Q: What does GGA-PBEsol give for VMo2Si3C6 [P3m1]?
A: The average volume per atom is 11 Å³ per atom.

Task: estimate the SOGGA result for TiTaRe4 [No. 216].
Answer: average volume per atom 16 Å³ per atom

Task: estimate the AM05 result for InGa2Sb3As6 [No. 156].
Answer: average volume per atom 30 Å³ per atom

Task: estimate the r2SCAN+D3(BJ) result for Ga [No. 205].
Answer: average volume per atom 18 Å³ per atom
In the lab, Ga (Cmcm) shows a volume of 18.68 Å³/atom (257 K, diffraction).

Task: estimate the r2SCAN meta-GGA result for Sc4NiPt3Cu4Sn4 [P-43m].
Answer: average volume per atom 17 Å³ per atom

Q: What does r2SCAN meta-GGA give for Be2Zn3S5 [No. 160] (5 GPa)?
A: The average volume per atom is 17 Å³ per atom.

Q: What does PET-OMAD-S+D3(BJ) (machine-learned potential) give for C7H11NO4 [No. 4] (4 GPa)?
A: The average volume per atom is 7 Å³ per atom.
In experiments on C7H11NO4 (P21) at ambient pressure, the volume is 8.09 Å³/atom (100 K, diffraction).

Q: What does GGA-PBEsol give for δ-K3AlF6?
A: The average volume per atom is 16 Å³ per atom.

Q: What does SevenNet-l3i5 (machine-learned potential) give for Sc2CoAlGe [No. 12]?
A: The average volume per atom is 18 Å³ per atom.

Task: estimate the PET-OMat-S (machine-learned potential) result for Ta2MoRu8Ni [No. 156].
Answer: average volume per atom 15 Å³ per atom

Task: estimate the SevenNet-l3i5 (machine-learned potential) result for ScNi2Cd [Fm-3m].
Answer: average volume per atom 15 Å³ per atom

Q: What does BEEF-vdW give for TiMo2SiN2 [No. 99]?
A: The average volume per atom is 12 Å³ per atom.

Q: What does vdW-DF2 give for bcc La?
A: The average volume per atom is 41 Å³ per atom.
When La (Fm-3m) is measured, the volume is 37.30 Å³/atom (diffraction).

Q: What does GGA-PBEsol give for HfZn3Ga3 [No. 166] (-1.5% isotropic strain within the (0001) plane)?
A: The average volume per atom is 17 Å³ per atom.

Q: What does PET-OMat-S (machine-learned potential) give for ZrAl3-type Pd3In (+1% isotropic strain within the (001) plane)?
A: The average volume per atom is 17 Å³ per atom.

Q: What does MACE-MPA-0 (machine-learned potential) give for CoAu5 [No. 123]?
A: The average volume per atom is 17 Å³ per atom.

Q: What does GGA-PBEsol give for Nd2FeRhO6 [P4/mmm]?
A: The average volume per atom is 11 Å³ per atom.

Task: estimate the PET-OMAD-S (machine-learned potential) result for WNb [No. 166].
Answer: average volume per atom 17 Å³ per atom

Task: estimate the r2SCAN meta-GGA result for NiSeTe [No. 198].
Answer: average volume per atom 20 Å³ per atom

Q: What does HSE06 hybrid DFT give for rhombohedral BiFeO3 [R3c]?
A: The average volume per atom is 13 Å³ per atom.
Experimentally, BiFeO3 (R3c) has a volume of 12.47 Å³/atom (295 K, diffraction).

Q: What does PET-OMat-S (machine-learned potential) give for V6Ni3Pt [Amm2] (at 4 GPa)?
A: The average volume per atom is 12 Å³ per atom.

Task: estimate the r2SCAN meta-GGA result for ScPdCu3Ni [R3m] (+1.5% biaxial strain in the (0001) plane).
Answer: average volume per atom 13 Å³ per atom

Q: What does GGA-PBEsol give for Hf2VIn [P4/mmm]?
A: The average volume per atom is 19 Å³ per atom.

Q: What does HSEsol give for Pd3Ni3Ag2AuSn6 [R3] (-2% biaxial strain in the (10-10) plane)?
A: The average volume per atom is 17 Å³ per atom.

Task: estimate the GGA-PBEsol result for SrAu5Zn [No. 119] (2.5 GPa).
Answer: average volume per atom 19 Å³ per atom

Task: estimate the GGA-PBEsol result for V3Ru2 [No. 12].
Answer: average volume per atom 13 Å³ per atom

Task: estimate the HSE06 hybrid DFT result for ordered Al0.5Ga0.5 [No. 166] (-1% isotropic strain within the (0001) plane) (remark: doubtful: the k-mesh, or the interpolation on it, may be too coarse).
Answer: average volume per atom 17 Å³ per atom

Q: What does r2SCAN meta-GGA give for Ag2GeSSe2 [No. 36] (-2.4% isotropic strain within the (001) plane)?
A: The average volume per atom is 24 Å³ per atom.

Q: What does HSE06 hybrid DFT give for LaCuAl4Ge2 [No. 166]?
A: The average volume per atom is 20 Å³ per atom.

Q: What does MACE-MPA-0 (machine-learned potential) give for CoVAl [No. 107]?
A: The average volume per atom is 12 Å³ per atom.

Task: estimate the HSE06 hybrid DFT result for Sn2Mg2SSe3 [No. 156].
Answer: average volume per atom 31 Å³ per atom

Q: What does EAM (force field) give for ZrTaMo4 [Cmmm]?
A: The average volume per atom is 17 Å³ per atom.